Calculated properties

Compound; Symmetry; System; Theory; Remark; Result; observed
post-perovskite MgGeO₃; #63; Ge-site Nb (Nb_Ge), 1 out of 6; evGW0@r²SCAN; -; "computed widest gap near the Fermi level 2.587 eV; computed gap between filled and empty levels 2.171 eV"; undoped MgGeO3 (Pbca): optical gap 5.68 eV (polycrystal, 295 K, diffuse reflectance)
Rh₅Pt₂; #139; (100) surface, 5.4 Å slab; r²SCAN+SOC; doubtful: it includes the strain energy of another functional's geometry; surface energy 2.32 J/m²; -
HgMg₂ZnTe₄; #25; -; PBEsol; -; "longitudinal speed of sound in a polycrystal 3.347 km/s; transverse speed of sound in a polycrystal 1.635 km/s; elastic Debye temperature 172.0 K"; -
GaS; #12; neutral vacancy on the Ga sublattice (V_Ga) (site 1 of 3), supercell of 36 atoms, under sulfur-rich conditions; PET-OMat-S+D3(BJ) (machine-learned potential); -; formation energy 1.40 eV; -
Sr₄CaAl₉; #166; -; HSE06; -; formation energy -0.27 eV per atom; -
InGaSe3; Cmc21; sheet, 1 layer; r²SCAN+rVV10; -; cleavage energy 0.26 J/m²; -
LiZnCl₃; -; neutral vacancy on the Cl sublattice (V_Cl) (2-fold site) in a sheet, 40-atom host supercell; LDA; -; "net spin moment of the cell 1 μB; largest spin moment on one atom 0.153 μB"; -
SiSTe; #14; -; r²SCAN+D3(BJ); -; mean electron effective mass 0.82 electron masses; -
zircon-type ScAsO₄; #141; (110) surface, 4.8 Å slab; MACE-MPA-0 (machine-learned potential); -; surface energy 0.70 J/m²; -
NaCl-type NpAs; -; (001) surface, 14.3 Å slab; LDA; -; net magnetic moment 1.87 μB per atom; -
AgNCO; P21/m; Ta substituting for Ag, 1 in 8; rVV10; -; substitution energy 2.10 eV; -
CdAlSbTe; #160; Cd-site Zn (Zn_Cd), 1 out of 7; r²SCAN; -; substitution energy -0.03 eV; -
Sr₂PdIn₂; #12; -; HSE06; -; computed band gap 0.00 eV; -
Li₂AuSn₂; #141; (001) surface, 9.8 Å slab; r²SCAN+SOC; doubtful: it includes the strain energy of another functional's geometry; surface energy 0.97 J/m²; -
Pd₄AuSn; #12; (110) surface, 14.2 Å slab; HISS; -; computed band gap 0.00 eV; -
Zr₃AlC₂ MAX phase; #194; Zr-site Bi (Bi_Zr) (6-fold site), 1 out of 18; HISS; -; density of states within about 0.4 eV of the Fermi level 0.224 states/eV per atom; -